Compound  Symmetry  System  Theory  Remark  Result  experimental value
Li2SrNb2O7  Cmcm  -  HSE06@PBE  -  calculated VBM–CBM gap 3.7 eV  -
Si2CO2  -  Ga_Si in a sheet, sublattice concentration 1/8  DFT-PBE  doubtful: it includes the strain energy of another functional's geometry  substitution energy 3.2 eV  -
(110) Sr2SeS surface  P4/mmm, #123  9.3 Å slab  DFT (r2SCAN)  -  ionisation energy 4.7 eV  -
MgCd3Zn2O6  P3m1, #156  -  DFT-PBEsol  -  V/N 11 Å³ per atom  -
TiNbRu4Al2  R-3m  neutral Ti-on-Nb antisite, 32-atom cell, from the pure elements  DFT-PBEsol  -  defect formation energy -0.3 eV  -
PtGa  -  (110)-oriented slab, approximately 10 Å thick, with Al on the outermost Ga sites  DFT-PBEsol  -  electron work function 4.6 eV  -
BiSbTe3  -  Ti_Sb in a sheet, sublattice concentration 1/4  MACE-MPA-0 (machine-learned potential)  -  substitution energy -1.1 eV  -
zinc-blende ScN  F-43m, #216  -  GW (G0W0@PBE)  -  calculated VBM–CBM gap 3.4 eV  ScN (Fm-3m): band gap = 0.9 eV
SnBiSbTe4  R-3m  sheet, 1 layer  r²SCAN+rVV10  -  calculated min. direct gap 0.896 eV  -
ZrTiO4  I-4m2  -  r²SCAN+rVV10  -  calculated widest DOS gap near the Fermi level EF 2.589 eV; calculated gap between the highest occupied and lowest unoccupied levels 2.589 eV  ZrTiO4 (alloy, Pbcn): band gap = 3.65 eV (diffuse reflectance at room temperature)
TiGeO4  Cmmm  (010) surface, 9.6 Å film  DFT-PBEsol  -  EA 6.7 eV  -
BiSbSe2Te  -  2D form  DFT (LDA)  -  ionisation energy 5.8 eV  -